DFT results

| compound | space group | system | experiment | theory | remark | result |
|---|---|---|---|---|---|---|
| monoclinic Y2Rh2Si | C2/c | - | - | r2SCAN meta-GGA | - | G-modulus 33 GPa; Young's modulus of elasticity 89 GPa |
| lacunar spinel GaMo4Se8 | - | - | - | r2SCAN meta-GGA | the magnetic order is undecided | maximum local magnetic moment 0.20 μB; magnetization 0.04 T; min(E_non-FM) − E_FM 1 meV per magnetic atom |
| Sn3WO6 | C2/c | - | - | HSEsol | - | cell volume per atom 16 Å3/atom |
| tetragonal ZrTa2N | P4/nmm | dilute Sc solute | - | r2SCAN meta-GGA | - | solution energy of Sc -1.01 eV; enthalpy of solution of Sc at saturation 0.34 eV; misfit volume of Sc -0.8 Å3 |
| monoclinic CaTi4N6 | C2/m | - | - | r2SCAN meta-GGA | - | formation energy per atom -1.5 eV/atom |
| orthorhombic Mn2Ni5Ge (041) | Pbam | - | - | r2SCAN meta-GGA | - | hydrogen adsorption energy calculated with the r²SCAN functional -0.763 eV |
| arsenopyrite-type RuSbTe | P21/c | - | - | r²SCAN+rVV10 | - | cell volume per atom 22 Å3/atom |
| monoclinic chromium(II,III) fluoride (101) | C2/c | - | - | HSE06, as a correction to r²SCAN+rVV10 | about 0.3 eV more on a face of like energy; a learned potential puts a cut that couldn't be used 0.12 J/m² lower | HSE06 ionization potential 6.46 eV; E_vac − E_CBM (HSE06, most stable face) 3.88 eV |
| SrAg6O4 | Pnna | (101) surface | - | r2SCAN meta-GGA | - | specific surface energy 0.7 J m-2 |
| monoclinic ordered AgAlTe1.5S0.5 | C2 | - | - | r²SCAN+rVV10 | - | crystal density 5.14 g/cm^3; formation energy with respect to competing phases 37 meV/atom; energy of cohesion 3.55 eV/atom |
| Ag16Mg7BeGe8O32 | I-4 | no spin | - | r2SCAN meta-GGA | - | cell volume per atom 13 Å3/atom |
| tetragonal Ga2SiTe | I-42d | - | - | DD-r²SCANH with spin-orbit coupling | - | excess of the smallest direct bandgap over the fundamental bandgap at the DD-r2SCANH level 0.14 eV |
| CaNb2Ir2 | I4/mmm | (104) surface | - | r²SCAN+rVV10 | - | specific surface energy 2.0 J m-2 |
| monoclinic Sr16Ni15MnO48 | Cm | - | - | r²SCAN+U | - | G-modulus 50 GPa; Young's modulus of elasticity 129 GPa |
| monoclinic Ag2HgGeS4 | Pc | - | - | r2SCAN meta-GGA | - | cell volume per atom 23 Å3/atom |
| tetragonal LiIr2Zn4 | I4/mmm | - | - | r2SCAN meta-GGA | - | cell volume per atom 15 Å3/atom |
| cubic Fe3Co4Ga | Im-3m | - | - | r2SCAN meta-GGA | - | net magnetization 1.9 μ_B/atom |
| triclinic ordered Ga1.75Al0.25O3 | P-1 | - | - | r²SCANh | - | calculated E_gap 4.2 eV |
| GaSiO3 | I41/a | - | - | HSE06 hybrid DFT | - | calculated direct band gap 4.41 eV; calculated E_g^SOC 4.39 eV |
| CaO2 | I4/mmm | - | - | HSE06 hybrid DFT | - | calculated direct band gap 5.05 eV |
| BiSb2 | P-3m1 | - | - | r²SCAN+rVV10 | - | calculated E_gap 0.0 eV |
| orthorhombic MnFe5Al6 (132) | Cmmm | - | - | RPBE | - | DFT-RPBE adsorption energy E_ads of H -0.419 eV |
| Ag3Cu3P2S8 | P1 | Mo on Ag's site | - | r²SCAN, against HSE06's band edges | - | donor level below the CBM 1.26 eV; acceptor level above the VBM 1.65 eV; depth of the deepest CTL from the closest band edge 1.07 eV |
| orthorhombic MnFe5Ga4 | Pmmm | - | - | r2SCAN meta-GGA | - | crystal density 7.89 g/cm^3; formation energy with respect to competing phases 93 meV/atom; energy of cohesion 3.85 eV/atom; N(E_F) 0.41 per eV per atom |
| orthorhombic CaTi3O | Cmcm | - | - | r2SCAN meta-GGA | the magnetic order is undecided | maximum local magnetic moment 0.04 μB; magnetization 0.03 T; modulus of the electron spin polarization P(E_F) 16 %; min(E_non-FM) − E_FM 1 meV per magnetic atom |
| trigonal TiMnAs2 (01-12) | P-3m1 | - | - | r2SCAN meta-GGA | - | work function Φ 4.6 eV |
| tetragonal SrAu2O4 | I4_1/a | - | - | QSGW with the vertex | - | vertex-corrected QSGW band gap 3.79 eV; minimum direct band gap from QSGW with vertex corrections 3.83 eV |
| tetragonal Sc2O (001) | I4_1/amd | - | - | r2SCAN meta-GGA | - | adsorption energy of the undissociated H2 molecule with the r²SCAN meta-GGA -0.42 eV |
| orthorhombic La4Ru | Pnma | - | - | r²SCAN+rVV10 | - | formation energy per atom -0.1 eV/atom |
| tetragonal strontium stannate | I4/mcm | temperature: 300 | SrSnO3 (Pnma): volume 13.07 Å³/atom (diffraction) | self-consistent phonons (a learned potential corrected by r²SCAN, on DFT's structure as the potential relaxed it when warm) | - | lowest static phonon frequency in the supercell at 300 K (SCPH, r2SCAN-corrected potential) -47 cm⁻¹; lowest cell-doubling ω_static (SCPH, 300 K, r2SCAN-corrected MLP) -40 cm⁻¹; static ω(Γ) of the lowest optical branch at T = 300 K (SCPH, ML potential corrected to r2SCAN) -47 cm⁻¹; σ^A (300 K, SCPH, r²SCAN-corrected MLIP, incl. zero-point motion) 0.23; volume at 300 K from SCPH with an r2SCAN-corrected machine-learned potential 13.41 Å3/atom; dynamical stabilization temperature (SCPH, r2SCAN-corrected potential) 1920 K |
| cubic ScCoNiSn | F-43m | - | - | r2SCAN meta-GGA | - | elongation of the equilibrium morphology 1; ECS flatness 1; Wulff-shape surface energy Σγ_hkl A_hkl/ΣA_hkl 1.597 J m-2; E_form (5 nm NP) -0.273 eV/atom; equilibrium morphology sphericity 0.94 |
| ZnAl2Se2S2 | C2 | - | - | r2SCAN meta-GGA | - | incompressibility 48 GPa |